Computed values

[DFT-PBE] Ge2Sb2Te5 (P1), 50% unlike-species pairs, P1 ordering: ρ_calc = 5.923 g/cm3, ⟨dNN⟩ = 2.886 Å, lattice constant a = 7.495 Å, b lattice parameter = 7.527 Å, lattice parameter c = 11.45 Å [measured: Ge2Sb2Te5 (trigonal, P-3m1): density 6.35 g/cm³ (single crystal, X-ray density)]
[DFT-PBEsol] ordered Mo0.5W0.5O2 (Cmmm): ρ_calc = 8.717 g/cm3, ⟨dNN⟩ = 1.964 Å, lattice constant a = 6.966 Å, b lattice parameter = 6.995 Å, lattice parameter c = 2.688 Å, mean distance between the molybdenum site and the 6 closest atoms = 2.018 Å
[DFT-PBEsol] diamond (C): ρ_calc = 3.552 g/cm3, ⟨dNN⟩ = 1.539 Å, lattice constant a = 3.555 Å, mean distance between the carbon site and the 4 closest atoms = 1.539 Å [measured: density 3.52 g/cm³ (diamond, CVD), a = 3.57 Å (diamond, experimental reference value)]
[DFT-PBE] La2VAlO6 (P4/mmm): ρ_calc = 6.490 g/cm3, ⟨dNN⟩ = 2.070 Å, lattice constant a = 3.858 Å, lattice parameter c = 7.765 Å, mean distance between the vanadium site and the 6 closest atoms = 1.955 Å
[DFT-PBEsol] BiFeO3 (R3c) (remark: not the ground state): ρ_calc = 9.043 g/cm3, ⟨dNN⟩ = 2.027 Å, lattice constant a = 5.453 Å, lattice parameter c = 13.39 Å, minimum nearest-neighbour distance for Bi = 2.365 Å [measured: density 8.331 g/cm³ (perovskite, from unit-cell volume), a = 5.571, c = 13.868 Å (rhombohedrally distorted perovskite, single crystal, 300 K, hexagonal setting, single-crystal X-ray diffraction)]
[DFT-PBEsol] CoPtCu2 (P4mm): ρ_calc = 13.01 g/cm3, ⟨dNN⟩ = 2.507 Å, lattice constant a = 2.662 Å, lattice parameter c = 6.865 Å, mean distance between the platinum site and the 12 closest atoms = 2.626 Å
[DFT-PBEsol] ReMoO6 (P4212): ρ_calc = 5.830 g/cm3, ⟨dNN⟩ = 1.856 Å, lattice constant a = 5.323 Å, lattice parameter c = 7.604 Å, mean distance between the rhenium site and the 5 closest atoms = 1.870 Å
[DFT-PBE] CdCuW2O8 (P2): ρ_calc = 7.529 g/cm3, ⟨dNN⟩ = 1.900 Å, lattice constant a = 4.894 Å, b lattice parameter = 6.036 Å, lattice parameter c = 5.019 Å, β (conventional cell) = 92.44 degrees
[DFT-PBEsol] Fe4PtNi3 (I4/mmm): ρ_calc = 10.71 g/cm3, ⟨dNN⟩ = 2.524 Å, lattice constant a = 5.049 Å, lattice parameter c = 7.234 Å, mean distance between the platinum site and the 12 closest atoms = 2.536 Å
[DFT-PBEsol] AgZn (P-6m2): ρ_calc = 9.346 g/cm3, ⟨dNN⟩ = 2.729 Å, lattice constant a = 2.860 Å, lattice parameter c = 4.346 Å, minimum nearest-neighbour distance for Ag = 2.729 Å
[DFT-PBEsol] TaSi2CGe2 (P3m1): ρ_calc = 6.108 g/cm3, ⟨dNN⟩ = 2.179 Å, lattice constant a = 3.734 Å, lattice parameter c = 8.878 Å, mean distance between the tantalum site and the 3 closest atoms = 2.156 Å
[DFT-PBEsol] Bi2RuCoO6 (P4/mmm): ρ_calc = 9.625 g/cm3, ⟨dNN⟩ = 2.075 Å, lattice constant a = 5.592 Å, lattice parameter c = 3.719 Å, mean distance between the cobalt site and the 6 closest atoms = 1.934 Å
[DFT-PBEsol] Cd3Hf2SnO9 (P3m1): ρ_calc = 7.784 g/cm3, ⟨dNN⟩ = 2.069 Å, lattice constant a = 5.684 Å, lattice parameter c = 7.296 Å, mean distance between the cadmium site and the 3 closest atoms = 2.329 Å
[DFT-PBEsol] ZrNiGeSi (Pmn21): ρ_calc = 7.004 g/cm3, ⟨dNN⟩ = 2.446 Å, lattice constant a = 3.897 Å, b lattice parameter = 5.740 Å, lattice parameter c = 5.313 Å, mean distance between the zirconium site and the 12 closest atoms = 2.909 Å
[DFT-PBEsol] ZnAl2GeN4 (Pm): ρ_calc = 4.704 g/cm3, ⟨dNN⟩ = 1.871 Å, lattice constant a = 5.099 Å, b lattice parameter = 3.122 Å, lattice parameter c = 5.499 Å, β (conventional cell) = 90.03 degrees
[DFT-PBEsol] Hf2GeTiO8 (P-42m): ρ_calc = 8.272 g/cm3, ⟨dNN⟩ = 1.883 Å, lattice constant a = 5.032 Å, lattice parameter c = 4.799 Å, mean distance between the germanium site and the 8 closest atoms = 2.179 Å